Calculated properties

We ran PET-OMat-S (machine-learned potential) on CoFe7 (Fm-3m) and found that its bulk modulus B_0 is 59 GPa. We ran optB88-vdW on Ge2Si2C (R3m) ((0001) in-plane biaxial strain of +2.4%) and found that its electronic density of states near the Fermi level (within about 0.2 eV) is 0.097 states/eV per atom. When zinc-blende Sn0.5Ge0.5 (pressurized to 1 GPa) is calculated with DFT (r2SCAN), the length of lattice vector a is 6.092 Å, the ρ is 5.622 g cm⁻³, the avg. NN distance r_NN is 2.638 Å, the shortest Sn–X distance (X in the first shell) is 2.638 Å, the maximum first-shell Sn–neighbour separation r_max is 2.638 Å and the volumetric change is -1.723 %. When Ga5N2As3 (I-4m2) is calculated with DFT (r2SCAN) (remark: doubtful), the softest optical mode frequency at q = 0 (negative if unstable) is 64.48 cm-1. When Na2LiN9 (C2/m) is calculated with DFT-PBEsol, the static relative permittivity is 7.5. We ran DFT (LDA) on Cd2Hg2SSe3 (P3m1) and found that its bulk modulus B_0 is 59 GPa. We ran DFT (r2SCAN) on In2AsN (P4/mmm) (at 4 GPa) (remark: without LO-TO splitting) and found that its highest optical phonon frequency at Γ is 279 cm-1. We ran HSE06+BSE on SrPbTeO6 (P312) and found that its lowest direct exciton binding energy is 0.635 eV and its index of refraction at 589 nm (excitons included) is 2.071. When CSe2 (C2221) is calculated with SevenNet-l3i5+D3(BJ) (machine-learned potential) (remark: doubtful: it relaxed to a cell whose proportions differ from the given one's by over 8%), the atomic volume is 19.1 Å³ per atom. We ran hybrid DFT (HSE06) on Y3Fe2Cd (P4/mmm) (remark: doubtful) and found that its bulk modulus B_0 is 58 GPa. When Rh3Cu6InSn2 (C2/m) (applied [010]–[100] shear of +4.5%) is calculated with PET-OMat-S (machine-learned potential), the strain energy per atom is 5.023 meV atom⁻¹ and the σ_shear is 2.474 GPa. Experimentally, unstrained YInO3 (P63cm) has a volume of 13.86 Å³/atom (diffraction). We ran DFT-PBEsol on YInO3 (Pnma) ((010) in-plane biaxial strain of -1.6%) and found that its atomic volume is 12.7 Å³ per atom. When B2GaAl2N5 (I-4m2) is calculated with PET-OMAD-S+D3(BJ) (machine-learned potential), the bulk modulus B_0 is 253 GPa. We ran SevenNet-0 (machine-learned potential) on SrNb2S6 (C2/m) and found that its enthalpy of formation is -1.07 eV per atom. When La3SbBi2 (P-3m1) is calculated with hybrid DFT (HSE06), the elastic stiffness constant C33 is 80.01 GPa, the elastic stiffness constant C44 is 44.54 GPa, the VRH Poisson's ratio is 0.254, the longitudinal wave speed c_L in a polycrystal is 3.578 km/s, the polycrystalline transverse sound velocity is 2.056 km/s and the θ_D^el is 206.0 K. When La4Sc (R-3m) is calculated with PET-MAD-S 1.6 (machine-learned potential) (remark: without LO-TO splitting), the highest optical phonon frequency at Γ is 122 cm-1.